First-principles data

crystal, space group, case, functional, remark, result, observed
Nb₂CIn MAX phase, -, -, r2SCAN, -, volume per atom 15.8 Å³ per atom, -
LaScNb2O8, I-4, -, RPBE, doubtful, effective mass of electrons 2.10 m0, -
alpha-PbO2-type TiO₂, -, -, r2SCAN+rVV10, -, calculated Eg^dir 2.992 eV, "TiO2 (anatase, I41/amd): smallest direct gap = 3.98 eV (experiment quoted from earlier work)"
TaW₃CN₃, "Cm, monoclinic", -, PET-OMAD-S (machine-learned potential), -, shear modulus (VRH average) 57.23 GPa; Hill-averaged Young's modulus 160.7 GPa, -
TlPbI3, Pm-3m, -, LDA+SOC, doubtful: it includes the strain energy of another functional's geometry, heat of formation -0.62 eV/atom, -
cinnabar-type HgSe, -, -, PBE+D3(BJ), -, length of lattice vector a 4.284 Å; lattice constant c 9.784 Å; ρ_calc 8.956 g/cm^3; mean distance to the closest neighbouring atom 2.564 Å; smallest first-neighbour distance of selenium 2.564 Å; longest Se bond length in the first coordination shell 2.564 Å, "HgSe (zinc blende, F-43m): density = 8.11 g/cm³"
LaPd₂Ge₃, "P6/mmm, hexagonal", -, r2SCAN, -, volume per atom 19.0 Å³ per atom, -
InAl₅As₆, "P3m1, trigonal", +1.2% shear strain between [1-100] and [11-20], PBEsol, doubtful, average electronic part of the relative permittivity 10.34; orientationally averaged refractive index in the long-wavelength limit 3.215, -
InGaSe₃, "R-3, rhombohedral", -, PBE, -, ρ_calc 5.721 g/cm^3; mean distance to the closest neighbouring atom 2.619 Å; length of lattice vector a 6.784 Å; lattice constant c 18.42 Å; Se-site bond length averaged over the 4 nearest neighbours 2.724 Å, -
ZrSn₂GeSi₂N₈, "Pm, monoclinic", -, PBE, -, effective mass of electrons 0.30 m0, -
Ba₂Co₃P₄, "Ibam, orthorhombic", -, PBE, -, volume per atom 21.6 Å³ per atom, -
ordered Sn₀.₅Si₀.₅O₂, "Cmmm, orthorhombic", "+1% biaxial strain in the (010) plane, other dimensions held", rigid-ion Morse (force field), -, E_strained − E_unstrained 4.405 meV/atom; mean in-plane stress σ∥ (positive = tensile) 6.837 GPa, -
beta-tridymite SiO₂, "P6₃/mmc, hexagonal", "+1.6% uniaxial strain along [0001], other dimensions held", non-SCC DFTB (tight binding), without LO-TO splitting, highest-frequency Γ mode without LO–TO splitting 1250 cm-1, "unstrained SiO2 (rutile (stishovite), P42/mnm): highest zone-centre phonon = 967 cm⁻¹ (Raman scattering)"
Li₆CoCl₈ Suzuki phase, -, -, PBE, doubtful, "near-Fermi-level density of states (DOS, window half-width ≈ 0.4 eV) 0.260 states/eV per atom; spin polarization ratio near the Fermi energy -96.67 %", -
ordered In₀.₅Al₀.₅P₀.₅Sb₀.₅, "R3m, rhombohedral", +1.5% biaxial strain in the (0001) plane, SevenNet-0 (machine-learned potential), -, E_strained − E_unstrained 2.549 meV/atom; mean in-plane stress σ∥ (positive = tensile) 0.997 GPa, -
Cs₂AgVO₄, "Cmc2₁, orthorhombic", -, PBE+U, -, heat of formation -1.95 eV/atom, -